First-principles data

- Hf-Pd-Ni-Ga compound HfPdNiGa (space group #216): HSE (remark: doubtful: it includes the strain energy of another functional's geometry) enthalpy of formation -0.7 eV/atom
- pavonite (AgBi3S5): HSE theoretical Eg^dir 1.169 eV; vs lab value: band gap = 0.6 eV (polycrystal, 295 K, diffuse reflectance absorption edge)
- Cd-Y-Fe compound Cd3Y4Fe2 (space group #10): MACE-MPA-0 (machine-learned potential) lowest zone-centre optic mode frequency (negative when imaginary) 58.24 cm⁻¹
- Ba1 Br1 H1 Se1 (space group #186): GGA-PBEsol elastic stiffness c44 10.43 GPa
- Al1 Ga5 P2 Sb4 (space group #5), -0.8% biaxial strain in the (001) plane: r²SCAN directionally averaged hole effective mass (harmonic mean) 0.160 mₑ, ΔE vs. the undeformed cell 1.194 meV atom⁻¹, mean biaxial stress (tension positive) -0.885 GPa
- Pb4SnSeTe4 (space group I4/mmm): SCAN+rVV10 enthalpy of formation -0.4 eV/atom
- MgSbF5 (space group Immm): v2-sregTM (remark: doubtful) average electron effective mass 0.84 mₑ
- CsTlCu2Br4 (cesium thallium copper bromide) (space group #23): HSEsol (remark: doubtful: this method may have relaxed the cell to another structure than the given one) theoretical Eg^dir 4.085 eV, directionally averaged hole effective mass (harmonic mean) 1.569 mₑ
- B2 MnPd (space group #221), +1.2% biaxial strain in the (001) plane: WC (remark: not the ground state) orbital moment m_orb of the most strongly magnetic element 0.015 μ_B, mean biaxial stress (tension positive) -0.690 GPa
- F2 H18 N2 Pd1 Si6 (space group #12): r²SCANh theoretical Eg^dir 3.636 eV
- Li3 P1 S1 Se3 (space group #8): PET-OMAD-S (machine-learned potential) (remark: without LO-TO splitting) highest optical phonon frequency at Γ 509 cm⁻¹
- C46H26Br6N8O12 (space group #2), at 3 GPa: rVV10 (remark: doubtful) directionally averaged hole effective mass (harmonic mean) 3.101 mₑ
- Ru-Ni-Al compound Ru3NiAl4 (space group #65): GGA-PBEsol volume 13 A^3/atom
- Ge3TeSSe4 (space group P3m1), on the lattice of Pt3TeSSe4: rev-vdW-DF2 optical reflectivity at a wavelength of 589 nm 78.47 %, RI at 589 nm 1.589, extinction coefficient κ (λ = 589 nm) 4.776, RI at 193 nm 1.077, extinction coefficient κ (λ = 193 nm) 1.589
- Eu1 F1 Li1 Te1 (space group #129): SevenNet-l3i5 (machine-learned potential) enthalpy of formation -2.2 eV/atom
- Ba1 Co1 H1 O2 (space group #123): SCAN+rVV10 volume 12 A^3/atom